Calculated properties

formula, symmetry, system, method, remark, result, measured
Pd5Si, Cmcm, "Sb substituting for Si, 1 in 6", r²SCAN+rVV10, -, average DOS within approximately ±0.4 eV of the Fermi level 0.659 states/eV per atom, -
SnGe5Se3Te3, No. 8, "bismuth-on-selenium substitution (next to 6 Ge), 1 of 9 replaced", r²SCAN, -, lattice parameter along the a axis 14.97 Å; lattice parameter b 4.112 Å; lattice parameter c 12.15 Å; mean distance between the dopant and its 6 nearest neighbours 3.008 Å; ΔV_atom/V_atom 0.497 %, -
RhScLiSb, No. 216, "neutral antimony-site vacancy, 64-atom cell, chemical potentials of the pure elements", r²SCAN+D3(BJ), doubtful, ΔEf 4.9 eV, -
BiAg16Ca4Sb3, No. 215, -, r²SCAN, -, calculated density 8.061 g/cm^3; mean nearest-neighbor separation 2.968 Å; lattice parameter along the a axis 7.973 Å; average distance from Bi to its 16 nearest neighbors 3.352 Å; average distance from Sb to its 16 nearest neighbors 3.340 Å, -
AuAgCs2Te2, No. 187, "(11-20) facet, 9.5 Å thick film", r²SCAN, -, ionization potential (IP) 4.2 eV, -
CsTeSe3, P21/c, "(001) surface, 6.5 Å film", v2-sregTM, -, EA 3.3 eV, -
Al2In2N3P, No. 156, "(11-20) facet, 8.5 Å thick film", GGA-PBEsol, -, γ_surf 0.5 J/m^2, -
rock-salt titanium monocarbide, -, "cerium-on-titanium substitution, 1 of 16 replaced", r²SCAN, -, lattice parameter along the a axis 4.392 Å; mean distance between the dopant and its 6 nearest neighbours 2.305 Å; ΔV_atom/V_atom 4.521 %, -
ZnSnSb2, I-42d, "Pd substituting for Zn, 1 in 10", PET-OMat-S (machine-learned potential), -, substitutional energy 0.2 eV, -
Ba2Pt6AlP, R-3m, -, OFR2, doubtful: it includes the strain energy of another functional's geometry, heat of formation -0.8 eV per atom, -
NaLiTeF6, P312, -, HSE, -, calculated Eg 4.9 eV, -
Sn3Pd12Mo, No. 123, "neutral tin-site vacancy (site 2 of 2), 32-atom supercell", GGA-PBEsol, -, average DOS within approximately ±0.4 eV of the Fermi level 0.577 states/eV per atom; spin polarization around the Fermi energy 4.74 %; largest single-site spin moment (m_max) 0.488 Bohr magnetons, -
L12 Cu3Pt, -, "tungsten-on-platinum substitution, 1 of 8 replaced", r²SCAN+rVV10, "doubtful: the average over energy may be far from the value at the Fermi level itself, and can even change the other way", average DOS within approximately ±0.4 eV of the Fermi level 0.466 states/eV per atom, -
Au8In, C2/m, "(100) surface, 4.3 Å film", GGA-PBEsol, -, calculated Eg 0.0 eV, -
ZrAg2Rb2Se2Te2, No. 5, "neutral rubidium-site vacancy, 36-atom supercell", DFT-LDA, -, calculated largest eigenvalue gap in the neighborhood of the Fermi level 1.457 eV; calculated E_LUMO − E_HOMO 0.000 eV, -
tetragonal WO3, P4/ncc, "(101) surface, 11.0 Å film", GGA-PBEsol, -, mean nearest-neighbor separation 1.795 Å; slab thickness between the outermost nuclei 9.953 Å; minimum nearest-neighbour distance 1.727 Å, -
Bi2Sr3O, No. 63, "(110) facet, 3.8 Å thick film", r²SCAN, -, γ_surf 0.6 J/m^2, -
Zn3CdO4, No. 25, "aluminum-on-zinc substitution (site 2 of 2), 1 of 12 replaced", HSE, -, calculated largest eigenvalue gap in the neighborhood of the Fermi level 1.683 eV; calculated E_LUMO − E_HOMO 0.000 eV, "Zn3CdO4 (alloy, P63mc): band gap 2.46 eV (film, near-band-edge luminescence)"
BiAg4Sb, No. 216, "neutral silver-site vacancy, 24-atom supercell", HSE, -, average DOS within approximately ±0.4 eV of the Fermi level 0.352 states/eV per atom, -
Pd4CaP2, No. 136, "(001) facet, 5.5 Å thick film", HISS, doubtful, average DOS within approximately ±0.2 eV of the Fermi level 0.509 states/eV per atom, -
hafnium disulphide, -, "zirconium-on-hafnium substitution in a sheet, 1 of 16 replaced", r²SCAN, -, EA 5.1 eV, -
GaIn2Ag3Se6, No. 5, "neutral selenium-site vacancy (site 4 of 6), 24-atom supercell", M05-2X, -, calculated largest eigenvalue gap in the neighborhood of the Fermi level 3.992 eV; calculated E_LUMO − E_HOMO 3.992 eV, -
Nb3Mo3PbSi, R3, -, HSE, -, calculated Eg 0.0 eV, -
H6AsNO4, I-42d, "Si substituting for As, 1 in 4", r²SCAN, -, lattice parameter along the a axis 7.669 Å; lattice parameter c 7.807 Å; mean distance between the dopant and its 4 nearest neighbours 1.632 Å; ΔV_atom/V_atom 2.389 %, -